Task: estimate the RPA@r2SCAN result for AlNbO4 (space group I-4m2) (started as Imm2).
Answer: relative total energy (I-4m2 phase taken as zero) -0.17 meV atom⁻¹

Task: estimate the DFT (LDA) result for Ca2F2Se (space group I4/mmm).
Answer: ΔHf -3.45 eV/atom

Task: estimate the EV93 result for C3FLa2LiO9 (space group P-6m2) (remark: doubtful).
Answer: hole effective mass (harmonic mean over directions) 2.064 mₑ

Task: estimate the DFT (r2SCAN) result for BaCdCO3F2 (space group P63/m) (on the lattice of BaZnCO3F2) (remark: without LO-TO splitting).
Answer: highest optical phonon frequency at Γ 1498 cm^-1

Q: What does DFT (r2SCAN) give for CuO3Sr2 (space group Immm) (remark: without LO-TO splitting)?
A: The highest optical phonon frequency at Γ is 523 cm^-1.

Q: What does DFT-PBEsol give for Cd4MgSe5 (space group R3m)?
A: The calculated minimum direct band gap is 0.728 eV.

Task: estimate the HSE06+D3 result for ZrSe2 (space group R-3m) (+1.5% biaxial strain in the (0001) plane, other dimensions held).
Answer: nearest-neighbor distance averaged over all atoms 2.696 Å, minimum first-shell distance around Zr 2.696 Å and d_max from Zr to its first coordination shell 2.696 Å

Task: estimate the MVS result for La3Sb4Sc4Y (space group I4mm).
Answer: mean density of states in a window of roughly ±0.4 eV centred on EF 0.878 states/eV per atom

Task: estimate the DFT-PBEsol result for Al3Rh4Ti (space group P4/mmm).
Answer: calculated band-gap energy 0.00 eV

Q: What does PET-OMat-S (machine-learned potential) give for Si4Sn (space group C2/m)?
A: The ω_max(Γ) of the simulation cell is 480.9 cm^-1.

Q: What does DFT (r2SCAN) give for AlIn3N3Sb (space group Pmm2)?
A: The softest optical mode frequency at q = 0 (negative if unstable) is 73.67 cm^-1.

Q: What does r2SCAN+D3(BJ)-ATM give for RbMgCl3 (space group Pm-3m)?
A: The average ε∞ is 2.724, the long-wavelength refractive index n∞ averaged over polarisation directions is 1.651 and the birefringence Δn (ne − no) is 0.000.

Q: What does DFT (LDA) give for AgScTe2 (space group P-4m2)?
A: The relative total energy (P-3m1 phase taken as zero) is 77.45 meV atom⁻¹.

Task: estimate the DFT-PBEsol result for Sr2Mn3As2O2 (space group I-4m2) (remark: without LO-TO splitting).
Answer: highest optical phonon frequency at Γ 474 cm^-1

Task: estimate the DFT-PBEsol result for CdZn4S2Te3 (space group R3m).
Answer: ΔHf -0.50 eV/atom

Task: estimate the PET-OMAD-S+D3(BJ) (machine-learned potential) result for S3SiTl (space group P-31m) ((0001) biaxial strain, ε∥ = +1.5%, ε⊥ = 0).
Answer: softest optical mode frequency at q = 0 (negative if unstable) 28.49 cm^-1

Q: What does PBEsol+DMFT give for NbTa2W2 (space group I4mm)?
A: The largest screened d-shell local moment in the paramagnetic phase is 0.024 μB, the largest unscreened (instantaneous) d-shell local moment is 1.717 μB and the ratio of the quasiparticle effective mass to the band mass is 1.020.

Q: What does DFT (r2SCAN) give for GeMg4O8Si (space group F-43m)?
A: The a-axis lattice constant is 8.158 Å, the density ρ is 3.988 g/cc and the nearest-neighbor distance averaged over all atoms is 1.812 Å.

Q: What does hybrid DFT (HSE06) give for I5Na2Rb3 (space group Immm)?
A: The a-axis lattice constant is 4.613 Å, the cell parameter along the b axis is 6.366 Å, the lattice parameter c is 28.99 Å, the density ρ is 3.655 g/cc, the nearest-neighbor distance averaged over all atoms is 3.408 Å and the mean Na–neighbor distance (5 nearest neighbors) is 3.150 Å.

Q: What does DFT (r2SCAN) give for NiPt2W (space group I4/mmm)?
A: The mean density of states in a window of roughly ±0.2 eV centred on EF is 0.638 states/eV per atom, the Fermi-surface average of vF is 3.697 10⁵ m/s, the polarization-averaged intraband plasma energy is 4.345 eV, the in-plane Drude plasma frequency is 4.783 eV, the Drude plasma energy ħω_p along the c axis is 3.299 eV and the bulk resistivity × MFP, directional mean is 11.62 10⁻¹⁶ Ω m².

Q: What does DFT (r2SCAN) give for FePt2Sb (space group I4/mmm) (at the lattice parameters of FeRh2Sb)?
A: The net magnetic moment μ is 0.80 Bohr magnetons per atom.

Q: What does DFT (LDA) give for PtZrSe3Te (space group P3m1)?
A: The calculated band-gap energy is 0.00 eV.

Q: What does hybrid DFT (HSE06) give for CTi (space group P-6m2)?
A: The atomic volume is 10.6 Å³ per atom.
When CTi (Fm-3m) is measured, the volume is 10.13 Å³/atom (diffraction).

Task: estimate the DFT (LDA) result for C5Si4Ti (space group Cm).
Answer: mean density of states in a window of roughly ±0.2 eV centred on EF 0.270 states/eV per atom

Q: What does r2SCAN+SOC give for FrOsF6 (space group R-3)?
A: The highest spin magnetic moment among all atomic sites is 2.214 μB and the largest magnitude of the atomic orbital moment μL is 0.101 μB.

Task: estimate the DFT-PBEsol result for Al7P2Sb5 (space group R3m) (remark: without LO-TO splitting).
Answer: highest optical phonon frequency at Γ 426 cm^-1

Q: What does hybrid DFT (HSE06) give for MgCd4O5 (space group I4/m) (+1% biaxial strain in the (100) plane)?
A: The lattice parameter c is 4.666 Å, the density ρ is 7.370 g/cc, the nearest-neighbor distance averaged over all atoms is 2.221 Å, the minimum first-shell distance around O is 2.144 Å, the d_max from O to its first coordination shell is 2.497 Å and the strain component in the direction normal to (100) is -1.006 %.

Q: What does DFT-PBEsol give for CsLaO2 (space group P6_3/mmc)?
A: The ΔHf is -2.64 eV/atom.

Task: estimate the BEEF-vdW result for Mg2Ni (space group I4/mcm) (remark: doubtful).
Answer: mean density of states in a window of roughly ±0.2 eV centred on EF 0.348 states/eV per atom

Task: estimate the DFT (r2SCAN) result for AlCu2Ni (space group I-4m2) (remark: without LO-TO splitting).
Answer: highest optical phonon frequency at Γ 317 cm^-1

Q: What does DFT (LDA) give for BCuTi (space group Cmcm)?
A: The atomic volume is 10.3 Å³ per atom.

Q: What does DFT (r2SCAN) give for Na2TlInF6 (space group R3) (+1.5% shear strain between [0001] and [11-20]) (remark: without LO-TO splitting)?
A: The highest optical phonon frequency at Γ is 472 cm^-1.